We ran r2SCAN on SrPd₂As₂ in #123 and found that its cell length a is 4.290 Å and its length of lattice vector c is 5.504 Å. When a Ge-for-Al substitution in GaAlSb₂ in #26 (1 in every 8 substituted) is calculated with PBEsol, the cell length a is 4.342 Å, the unit-cell edge length b is 7.537 Å, the length of lattice vector c is 7.121 Å, the average distance from the dopant site to its 4 nearest neighbors is 2.698 Å and the ΔV/V (per-atom volumes) is 0.774 %. When Bi₄Te₂Se in #166 is calculated with PBEsol, the cell length a is 4.379 Å, the length of lattice vector c is 40.84 Å, the volumetric mass density is 8.595 g cm⁻³, the mean NN distance is 3.059 Å and the separation of the closest pair of atoms is 3.036 Å. When cubic zinc(II) selenide is calculated with PBEsol, the cell length a is 5.639 Å, the volumetric mass density is 5.348 g cm⁻³, the mean NN distance is 2.442 Å and the average distance from Se to its 4 nearest neighbors is 2.442 Å. In the lab, it shows a = 5.67 Å (zincblende, 300 K) and a density of 5.27 g/cm³ (zincblende). We ran r2SCAN on SnSi₁₁ in #8 and found that its cell length a is 10.82 Å, its unit-cell edge length b is 3.895 Å and its length of lattice vector c is 13.07 Å. When an Al-for-C substitution in calcite calcium carbonate in #167 (doped with 25% aluminum) is calculated with PBEsol, the cell length a is 5.121 Å, the length of lattice vector c is 16.73 Å, the average distance from the dopant site to its 3 nearest neighbors is 1.707 Å and the ΔV/V (per-atom volumes) is 3.958 %. We ran PBEsol on a Fe-for-Pt substitution in Cr3Si-type Nb₃Pt (doped with 12.5% iron) and found that its cell length a is 5.115 Å, its average distance from the dopant site to its 12 nearest neighbors is 2.814 Å and its ΔV/V (per-atom volumes) is -0.660 %. When TiNbSi₂ in #71 is calculated with PBEsol, the cell length a is 3.537 Å, the unit-cell edge length b is 4.474 Å, the length of lattice vector c is 7.504 Å, the volumetric mass density is 5.508 g cm⁻³, the mean NN distance is 2.566 Å and the separation of the closest pair of atoms is 2.554 Å. When O substituting for N (site 4 of 4) in In3AlN4 in P3m1 (1 in 16) is calculated with LDA, the cell length a is 3.391 Å, the length of lattice vector c is 11.14 Å, the average distance from the dopant site to its 4 nearest neighbors is 2.161 Å and the ΔV/V (per-atom volumes) is 0.613 %. When MgScGaSnN₄ in #6 (+3.6% biaxial strain in the (100) plane, indexed on the ordered cell) is calculated with PBEsol, the cell length a is 5.129 Å, the unit-cell edge length b is 3.491 Å and the length of lattice vector c is 6.116 Å. We ran r2SCAN on a sheet of MoS2 and found that its cell length a is 3.183 Å and its thickness between the outermost atoms is 3.106 Å. When CsCuO in #63 is calculated with PBEsol, the cell length a is 5.889 Å, the unit-cell edge length b is 10.36 Å and the length of lattice vector c is 4.959 Å. Measurements on it find a = 5.899, b = 10.238, c = 5.086 Å (diffraction, on the paper's own axes). When Pd₄GeSi in #174 is calculated with r2SCAN, the cell length a is 6.586 Å, the length of lattice vector c is 6.990 Å, the volumetric mass density is 9.986 g cm⁻³, the mean NN distance is 2.497 Å and the average distance from Ge to its 9 nearest neighbors is 2.629 Å. We ran r2SCAN on Sn₂SiGe₇ in #8 and found that its cell length a is 13.67 Å, its unit-cell edge length b is 4.119 Å and its length of lattice vector c is 10.10 Å. When a Nb-for-Mo substitution in ReMoO₆ in #99 (1 in every 4 substituted) is calculated with PBEsol, the cell length a is 5.332 Å, the length of lattice vector c is 3.854 Å, the average distance from the dopant site to its 6 nearest neighbors is 1.964 Å and the ΔV/V (per-atom volumes) is 1.384 %. When HfTiSi4 in F222 is calculated with PBE, the cell length a is 4.940 Å, the unit-cell edge length b is 8.473 Å, the length of lattice vector c is 8.750 Å, the volumetric mass density is 6.143 g cm⁻³, the mean NN distance is 2.594 Å and the separation of the closest pair of atoms is 2.577 Å. When HfTiGe₂ in #38 is calculated with PBEsol, the cell length a is 7.467 Å, the unit-cell edge length b is 3.800 Å, the length of lattice vector c is 4.781 Å, the volumetric mass density is 9.096 g cm⁻³, the mean NN distance is 2.635 Å and the separation of the closest pair of atoms is 2.602 Å. When Sn substituting for In in ScCu2InO4 in P-3m1 (under -1% of biaxial strain in the (0001) plane, 1 in 4) is calculated with PBEsol, the cell length a is 3.220 Å, the length of lattice vector c is 11.54 Å, the average distance from the dopant site to its 6 nearest neighbors is 2.115 Å and the ΔV/V (per-atom volumes) is 0.532 %. We ran r2SCAN on AuInTe₂ in #160 and found that its cell length a is 4.585 Å and its length of lattice vector c is 22.42 Å. When beta-indium(II) selenide is calculated with r2SCAN+D3(BJ), the cell length a is 4.021 Å and the length of lattice vector c is 16.95 Å. Experimentally, InSe (P63/mmc) has a = 4, c = 16.62 Å (β, exfoliated flakes, X-ray diffraction). When Cd₅SSe₄ in #8 is calculated with PBEsol, the cell length a is 7.395 Å, the unit-cell edge length b is 4.269 Å and the length of lattice vector c is 17.61 Å. When a Br-for-S substitution in pyrite-type ruthenium disulphide in #205 (1 in every 16 substituted) is calculated with r2SCAN, the cell length a is 5.668 Å, the average distance from the dopant site to its 4 nearest neighbors is 2.483 Å and the ΔV/V (per-atom volumes) is 2.025 %. We ran PBE on a Mn-for-Co substitution (4-fold site) in Sr₂Co₂O₅ in #123 (doped with 25% manganese) and found that its cell length a is 5.612 Å, its length of lattice vector c is 3.634 Å, its average distance from the dopant site to its 4 nearest neighbors is 1.888 Å and its ΔV/V (per-atom volumes) is 1.189 %. We ran r2SCAN on an As-for-Sn substitution (next to 4 Sn) in Sn₂Si in #74 (1 in every 20 substituted) and found that its cell length a is 4.363 Å, its unit-cell edge length b is 4.350 Å, its length of lattice vector c is 18.55 Å, its average distance from the dopant site to its 4 nearest neighbors is 2.691 Å and its ΔV/V (per-atom volumes) is -0.975 %.